EAM (force field) predicts that AlNiTa4 in I422, no. 97 (remark: without LO-TO splitting) has a highest zone-center phonon frequency of 360 cm⁻¹.
HSEsol gives TaB in Cmcm (-0.8% biaxial strain in the (001) plane) (remark: without LO-TO splitting) a highest zone-center phonon frequency of 618 cm⁻¹.
r2SCAN predicts that AgAsNa2Te4 in I-4, no. 82 (remark: without LO-TO splitting) has a highest zone-center phonon frequency of 220 cm⁻¹.
PET-OMAD-S (machine-learned potential) predicts that SrAg2SiS3Se in P1 (remark: without LO-TO splitting) has a highest zone-center phonon frequency of 502 cm⁻¹.
HSE06 predicts that AgCa3Ga2 in P4/mmm, no. 123 (remark: without LO-TO splitting) has a highest zone-center phonon frequency of 192 cm⁻¹.
SevenNet-l3i5 (machine-learned potential) gives O6Sc2Sr3 in I4/mmm, no. 139 (remark: without LO-TO splitting) a highest zone-center phonon frequency of 659 cm⁻¹.
PBEsol+U gives Cu2LaLuO2Te2 in P4mm, no. 99 (constrained to the LaLuCu2O2Se2 lattice) (remark: without LO-TO splitting) a highest zone-center phonon frequency of 499 cm⁻¹.
PBEsol predicts that Pb3SnS4 in C2/m (-1.5% biaxial strain in the (001) plane) (remark: without LO-TO splitting) has a highest zone-center phonon frequency of 237 cm⁻¹.
PET-OMAD-S (machine-learned potential) gives C2LaNY2 in P-3m1, no. 164 (-1% biaxial strain parallel to (0001)) (remark: without LO-TO splitting) a highest zone-center phonon frequency of 465 cm⁻¹.
r2SCAN gives Co3Ni2Pd in P-6m2, no. 187 (-0.5% biaxial strain parallel to (11-20)) (remark: without LO-TO splitting) a highest zone-center phonon frequency of 297 cm⁻¹.
r2SCAN gives InGa7Sb8 in R3m (remark: without LO-TO splitting) a highest zone-center phonon frequency of 228 cm⁻¹.
PBEsol predicts that ordered InAs0.8Sb0.2 in I-4m2, no. 119 (uniaxial strain ε = +0.8% along [001]) (remark: without LO-TO splitting) has a highest zone-center phonon frequency of 217 cm⁻¹.
HISS predicts that In2Ru3Ta in P4/mmm, no. 123 (remark: without LO-TO splitting) has a highest zone-center phonon frequency of 257 cm⁻¹.
MACE-MPA-0 (machine-learned potential) predicts that In4PAs2Sb in R3m (remark: without LO-TO splitting) has a highest zone-center phonon frequency of 296 cm⁻¹.
r2SCAN predicts that Cu2S3Si in Cmc2_1, no. 36 (+1.5% biaxial strain parallel to (010)) (remark: without LO-TO splitting) has a highest zone-center phonon frequency of 543 cm⁻¹.
HSE06 predicts that La5Ag in P4/mmm (+2% biaxial strain in the (110) plane) (remark: without LO-TO splitting) has a highest zone-center phonon frequency of 95 cm⁻¹.
PET-OMAD-S (machine-learned potential) predicts that AlMgPt2 in P4/mmm, no. 123 (constrained to the MgAu2Al lattice) (remark: without LO-TO splitting) has a highest zone-center phonon frequency of 254 cm⁻¹.
PBEsol gives ordered In0.8Ga0.2N in R-3m, no. 166 (remark: without LO-TO splitting) a highest zone-center phonon frequency of 559 cm⁻¹.
HSE06 predicts that Sr2Ag in Pnnm (at 4 GPa) (remark: without LO-TO splitting) has a highest zone-center phonon frequency of 153 cm⁻¹.
PBEsol predicts that Al6BInN8 in P3m1, no. 156 (remark: without LO-TO splitting) has a highest zone-center phonon frequency of 1118 cm⁻¹.
r2SCAN gives ceria (CeO2) in Fm-3m (-4.5% biaxial strain in the (110) plane, other dimensions held) (remark: without LO-TO splitting) a highest zone-center phonon frequency of 524 cm⁻¹. As measured, unstrained CeO2 (fluorite, Fm-3m) has a highest zone-centre phonon of 465 cm⁻¹.
r2SCAN gives NScZr in P-6m2, no. 187 (remark: without LO-TO splitting) a highest zone-center phonon frequency of 540 cm⁻¹.
MACE-MPA-0 (machine-learned potential) predicts that AlCrNiTi in F-43m, no. 216 (uniaxial strain ε = -2.4% along [001]) (remark: without LO-TO splitting) has a highest zone-center phonon frequency of 318 cm⁻¹.
r2SCAN predicts that AgBS2 in C2/m (remark: without LO-TO splitting) has a highest zone-center phonon frequency of 926 cm⁻¹.
GAM gives In5AlP4Sb2 in P3m1 (+0.75% uniaxial strain along [1-100]) (remark: without LO-TO splitting) a highest zone-center phonon frequency of 412 cm⁻¹.
r2SCAN gives F6MgPb in R-3, no. 148 (remark: without LO-TO splitting) a highest zone-center phonon frequency of 565 cm⁻¹.
PET-OMAD-S (machine-learned potential) predicts that MoRh in P4/mmm (remark: without LO-TO splitting) has a highest zone-center phonon frequency of 201 cm⁻¹.
r2SCAN gives AsF5Rb2 in I4mm, no. 107 (remark: without LO-TO splitting) a highest zone-center phonon frequency of 611 cm⁻¹.
PET-MAD-S 1.6 (machine-learned potential) predicts that AlAs5GaIn3 in R3m, no. 160 (remark: without LO-TO splitting) has a highest zone-center phonon frequency of 366 cm⁻¹.
PBEsol predicts that AgInS4Sn in I-4, no. 82 (remark: without LO-TO splitting) has a highest zone-center phonon frequency of 339 cm⁻¹.
WC gives Br2INa in P6_3/mmc, no. 194 (remark: without LO-TO splitting) a highest zone-center phonon frequency of 211 cm⁻¹.
PBEsol gives BaCaOSe in P6_3mc, no. 186 (remark: without LO-TO splitting) a highest zone-center phonon frequency of 539 cm⁻¹.